Within r2SCAN+SOC, Bi2AgK2Rb3 in R-3m, #166 is found to have a volume per atom of 41.4 Å³ per atom.
NbMoSi in P-62m was studied in PET-OMAD-S (machine-learned potential), where its volume per atom equals 15.1 Å³ per atom.
Within hybrid DFT (HSE06), PtRh2LaB in P4/mmm, #123 is found to have a volume per atom of 15.7 Å³ per atom.
chalcopyrite MgSiAs2 in I-42d was studied in DFT (PBEsol), where its volume per atom equals 23.4 Å³ per atom.
GaAs in P63/mmc, #194 was studied in hybrid DFT (HSE06), where its volume per atom equals 19.0 Å³ per atom. In the lab, GaAs (F-43m) shows a volume of 22.59 Å³/atom (diffraction).
Within hybrid DFT (HSE06), BaAu2Sn in R-3m is found to have a volume per atom of 28.2 Å³ per atom.
Within DFT (r2SCAN), Bi2YLa in R-3m, #166 (+1% biaxial strain in the (10-10) plane) is found to have a volume per atom of 34.6 Å³ per atom.
Within MACE-MPA-0 (machine-learned potential), TiTlAuAg2S4 in P-42m, #111 is found to have a volume per atom of 26.6 Å³ per atom.
Mn8B3C in P422, #89 was studied in hybrid DFT (HSE06), where its volume per atom equals 8.3 Å³ per atom.
pyrochlore Sc2Si2O7 was studied in DFT (r2SCAN), where its volume per atom equals 9.1 Å³ per atom. As measured, Sc2Si2O7 (C2/m) has a volume of 11.47 Å³/atom (diffraction).
CuNiRu in P4mm, #99 was studied in DFT (r2SCAN), where its volume per atom equals 12.0 Å³ per atom.
Nb2TaC2 in P4/mbm, #127 was studied in DFT (PBEsol), where its volume per atom equals 11.9 Å³ per atom.
Mg2SrBa3P4 in Cm, #8 was studied in DFT (r2SCAN), where its volume per atom equals 29.7 Å³ per atom.
NbCaB4 in P6/mmm, #191 was studied in WC, where its volume per atom equals 10.3 Å³ per atom.
TiCd2Se2S2 in Fmm2, #42 was studied in HISS, where its volume per atom equals 27.4 Å³ per atom.
Mg2Zn2SeTe3 in R3m, #160 was studied in optB86b-vdW, where its volume per atom equals 29.4 Å³ per atom.